crystal; space group; system; experiment; functional; remark; result
Mn3Mo; Immm; -1.6% biaxial strain in the (001) plane; -; GGA-PBEsol; -; calculated energy gap 0.00 eV
Ta3Cr2MoCo3Pt3; P-1; -; -; PET-OMat-S (machine-learned potential); -; B0 214 GPa
AlCa2NaS4; I-42m; -; -; vdW-DF3-opt2; -; formation energy from the elements -1.69 eV/atom
HfPdZn2; P4/mmm; -; -; GGA-PBEsol; -; lowest zone-center optical phonon frequency (negative if imaginary) 83.07 1/cm
La2Na2SSe3; P3m1; -; -; DD-r²SCANH; -; calculated energy gap 3.40 eV
WC-type BRu; -; -; -; SOGGA; -; volume per atom 9.8 Å^3/atom
Al2FeIr2PdTi2; P-4m2; +1% biaxial strain in the (001) plane; -; LAK; -; magnetization M 0.10 μ_B/atom
CsRbS2; Imm2; -; -; LDA; -; calculated energy gap 1.53 eV
CO2; R-3c; at 1 GPa; -; HISS; -; calculated min. direct gap 9.730 eV
FeSbV; P63/mmc; -3% uniaxial strain along [1-100]; -; PBEsol+DMFT; -; calculated energy gap 0.00 eV
GeRu; R-3m; -; GeRu (B20 cubic, P213): band gap 0.15 eV (ceramic, electrical resistivity); r²SCAN; -; calculated energy gap 0.00 eV
Be2PbSeSnTe3; Pm; -; -; HSE; -; volume per atom 27.9 Å^3/atom
zinc-blende BP; F-43m; +3% shear strain between [110] and [001]; -; GFN1-xTB (tight binding); -; "E_strained − E_unstrained 5.332 meV atom⁻¹; shear stress τ 4.763 GPa"
Br6KNaPb2; R3; +2.4% uniaxial strain along [1-100], other dimensions held; -; r²SCAN+rVV10; -; calculated min. direct gap 3.192 eV
tetragonal BaO2; -; +3.6% shear strain between [001] and [110]; -; HSE; -; calculated energy gap 3.85 eV
MoSi4W; P4/nmm; -; -; GGA-PBEsol; -; electron-phonon resistivity at 300 K 13.6 μΩ-cm
Cd4OSe3; Cm; -; -; MACE-MPA-0 (machine-learned potential); -; volume per atom 26.1 Å^3/atom
AsIn5N2P2; Imm2; -; -; LDA; -; volume per atom 21.0 Å^3/atom
NOS2; P-1; -; -; rVV10; -; volume per atom 18.3 Å^3/atom
As3Nb4Rh4Sb; P-43m; -; -; SOGGA; -; density of electronic states g(E) within roughly 0.4 eV on either side of the Fermi level 0.963 states/eV per atom
Sr5MgSe6; C2/m; -; -; GGA-PBEsol; -; "transverse sound velocity vt of the polycrystalline aggregate 2.503 km s⁻¹; Debye temperature (elastic) 271.7 K"
AuGa2In; P4/mmm; on the lattice of AuInSn2; -; GGA-PBEsol; -; lowest zone-center optical phonon frequency (negative if imaginary) -27.89 1/cm
B2 MnNi; -; +3% uniaxial strain along [111]; -; PBEsol+DMFT; -; "long-time d-shell moment in the paramagnet (maximum over sites) 3.674 Bohr magnetons; largest equal-time local magnetic moment of any d shell 3.799 Bohr magnetons"
Mg3Se5Zn2; I-4m2; +1% uniaxial strain along [110]; -; GGA-PBEsol; without LO-TO splitting; highest-frequency Γ mode without LO–TO splitting 337 1/cm